{"compound": "MnMgO2", "space_group": "P4/mmm", "system": "double counting: following, kelvin: 600", "method": "PBEsol+DMFT at 600 K", "magnetic ions' share of the states at the poorer edge of the gap by DMFT, taken as 0 if there is no gap or a wide band sets it [%]": 0.0}
{"compound": "iron sesquioxide", "space_group": "C2/m", "observed": "Fe2O3 (corundum, R-3c): smallest direct gap 2.58 eV (photoelectrochemical spectral response); Fe2O3 (hematite, R-3c): density 5200 kg/m³ (293 K)", "method": "r2SCANh", "theoretical least direct gap [eV]": 2.69, "density [g/cm³]": 4.86}
{"compound": "CuSm2CsSe4", "space_group": "Cmcm", "observed": "volume 27.88 Å³/atom (diffraction)", "method": "DFT-PBE", "volume [Å³/atom]": 28.8}
{"compound": "Au2KRb2Cl", "space_group": "P-3m1", "method": "DFT-r2SCAN", "energy of formation [eV/atom]": -0.92}
{"compound": "CoLi2O3", "space_group": "Cmc2_1", "method": "r2SCAN+U", "density [g/cm³]": 3.14}
{"compound": "LiKSiF6", "space_group": "Cmc2_1", "method": "DFT-r2SCAN", "net moment [μB/atom]": 0.00}
{"compound": "Co3LuGe2", "space_group": "P6/mmm", "method": "DFT-PBE", "energy of formation [eV/atom]": -0.45}
{"compound": "Li3Nb2B6", "space_group": "P-6m2", "method": "DFT-r2SCAN", "theoretical band gap [eV]": 0.00}
{"compound": "Tl2Ag2ICl3", "space_group": "Fmm2", "method": "DFT-HSE06", "theoretical least direct gap [eV]": 2.43}
{"compound": "Th2RuC2", "space_group": "I4/mmm", "method": "DFT-r2SCAN", "volume [Å³/atom]": 18.3}
{"compound": "Cr2FeSe4", "space_group": "C2/m", "observed": "density 5.71 g/cm³ (monoclinic, NiAs-related, X-ray)", "method": "DFT-r2SCAN", "density [g/cm³]": 5.76}
{"compound": "Ba2KIO6", "space_group": "Fm-3m", "method": "DFT-r2SCAN", "density [g/cm³]": 5.54, "energy above competing phases [meV/atom]": 17, "cohesive energy [eV/atom]": 4.24}